Calculated properties

MnSnTa₂O₈ in C2/m (+0.8% biaxial strain in the (100) plane) was studied in PBE, where its maximum site-projected spin moment equals 4.829 Bohr magnetons, its strain energy per atom equals 0.578 meV per atom and its mean in-plane stress (negative in compression) equals 0.762 GPa. Within LDA, CrIr₃ in Pm-3m (remark: without LO-TO splitting) is found to have an ω_max(Γ) of 192 cm-1. Within r2SCAN, potassium tetrafluoroargentate(II) in I4/mmm (+0.75% biaxial strain in the (110) plane) is found to have a strain perpendicular to the (110) plane of -1.010 %. Bi₂RuFeO₆ in R3 was studied in r2SCAN (remark: doubtful: the cells may be in different spin or electronic states, so their differences needn't come from the stated change), where its density of states within about 0.2 eV of the Fermi energy equals 0.358 states/eV per atom and its spin polarisation in the vicinity of the Fermi level equals -99.98 %. Within HSE03, rutile-type vanadium difluoride (+1% biaxial strain in the (001) plane, other dimensions held) is found to have a calculated energy gap of 2.75 eV. Within rev-vdW-DF2, CrTaS4 in P-6m2 is found to have a density of states within about 0.2 eV of the Fermi energy of 0.427 states/eV per atom, a VRH shear modulus G of 31.49 GPa, an isotropic Young's modulus in the Voigt–Reuss–Hill (VRH) scheme of 79.34 GPa, a c11 of 194.9 GPa, a c12 of 61.53 GPa and a c13 of 9.17 GPa. Within r2SCAN, PbCd₄Te₅ in C2/m is found to have a length of lattice vector a of 14.46 Å, a unit-cell parameter b of 4.373 Å, a cell length c of 10.68 Å, a density of 7.337 g/cm³, a mean nearest-neighbour (NN) spacing of 3.036 Å and a cell angle beta (conventional cell) of 119.8 deg. Within PBE, B2 LuHg is found to have a density of states within about 0.2 eV of the Fermi energy of 0.653 states/eV per atom, a mean Fermi velocity ⟨v_F⟩ of 5.576 10⁵ m/s, a VRH shear modulus G of 29.67 GPa, an isotropic Young's modulus in the Voigt–Reuss–Hill (VRH) scheme of 78.23 GPa, a c11 of 97.52 GPa and a c12 of 58.91 GPa. Ta₂Nb₃P₅ in P-6m2 was studied in PBE, where its volume per atom equals 16.0 A^3/atom. Within PBEsol, C₅Si₇ in Cm is found to have a mean bond length between the C site and its 4 nearest neighbours of 1.817 Å. Within PBEsol, Sc₂InGaO₆ in R-3 (R-3 order with 0% unlike pairs) is found to have an energy per atom referenced to the R3 atomic arrangement of 7.659 meV per atom. Within TPSS, SiSn in P-3m1 (remark: doubtful: it includes the strain energy of another functional's geometry) is found to have a ΔH_f of 0.26 eV per atom. Within PBEsol, SnSi₂O₆ in C222 (+1.6% biaxial strain in the (001) plane, other dimensions held) is found to have a strain energy per atom of 4.494 meV per atom and a mean in-plane stress (negative in compression) of 3.046 GPa. Within PBEsol, BaBrI in F-43m (at 8 GPa) is found to have a lowest optical-branch frequency at the BZ center (negative for an imaginary mode) of 123.9 cm-1. V₄S₇Se in R3m (on the lattice of Hf4S7Se) was studied in PBE, where its net spin moment equals 0.33 μB per atom. FeNbAs₂Cl₂ in P-6m2 (+1% biaxial strain in the (0001) plane) was studied in vdW-DF-cx, where its net spin moment equals 0.06 μB per atom. MnFePtCo₉ in P3m1 was studied in PBE, where its density of states within about 0.4 eV of the Fermi energy equals 1.271 states/eV per atom, its spin polarisation in the vicinity of the Fermi level equals -47.39 % and its maximum site-projected spin moment equals 3.015 Bohr magnetons. Within PBE, Mg₃ZnO₄ in Pm-3m is found to have a bulk modulus K of 156 GPa. NiBrI in R3m (-1% biaxial strain in the (0001) plane) was studied in rev-vdW-DF2, where its length of lattice vector a equals 3.759 Å, its cell length c equals 18.47 Å, its density equals 5.851 g/cm³, its mean nearest-neighbour (NN) spacing equals 2.607 Å, its minimum first-shell distance around Ni equals 2.577 Å and its distance from nickel to the furthest atom in its first coordination sphere equals 2.665 Å. Measurements on unstrained CaSe (Fm-3m) find a band gap of 3.85 eV. Within GW (G0W0@PBE), calcium monoselenide in Fm-3m (on the lattice of CaS) is found to have a calculated energy gap of 3.32 eV. Experiment gives Ti (P63/mmc) a bulk modulus of 110 GPa (commercial purity). alpha-titanium was studied in r2SCAN, where its bulk modulus K equals 118 GPa. K₂BaMgP₂O₈ in P-3m1 (-0.5% biaxial strain in the (0001) plane) was studied in r2SCAN, where its strain perpendicular to the (0001) plane equals 0.192 %. WNb in Cmmm was studied in MACE-MPA-0 (machine-learned potential), where its volume per atom equals 17.0 A^3/atom. As measured, WO3 (P21/c) has a formation enthalpy of -842.9 kJ/mol. Within r2SCAN, hexagonal WO3 in P6/mmm (remark: doubtful: it includes the strain energy of another functional's geometry) is found to have a ΔH_f of -2.22 eV per atom. Al₂AsSb in P-4m2 was studied in PBE, where its lowest optical-branch frequency at the BZ center (negative for an imaginary mode) equals 80.86 cm-1. Within PBE, PtCoB₂ in P2₁/m is found to have a ΔH_f of -0.10 eV per atom. Experiment gives Al2Cu (I4/mcm) at ambient pressure a volume of 14.96 Å³/atom (diffraction). Within PET-OMat-S (machine-learned potential), fluorite-type Al2Cu in Fm-3m (at 5 GPa) is found to have a volume per atom of 15.3 A^3/atom. In the lab, MgF2 (P42/mnm) shows a band gap of 12.4 eV (reflectance). Within GW (G0W0@PBE), fluorite-type magnesium difluoride in Fm-3m is found to have a calculated smallest direct gap of 11.05 eV. SnSi₃CGe₃ in Cm (-0.75% biaxial strain in the (010) plane) was studied in PBEsol, where its distance from silicon to the furthest atom in its first coordination sphere equals 2.567 Å and its strain perpendicular to the (010) plane equals 0.660 %. Within PBEsol, Ta₃VO₁₀ in Amm2 (remark: doubtful) is found to have a hole effective mass (harmonic mean over directions) of 7.023 m₀. Within PBE, ZnHgSeTe in P3m1 is found to have a ΔH_f of -0.42 eV per atom. hexagonal iron monogermanide in P6/mmm (spins alternating (0001) planes) was studied in WC (remark: doubtful: it includes the strain energy of another functional's geometry), where its energy relative to the ferromagnetically initialized state equals -10.40 meV per Fe atom.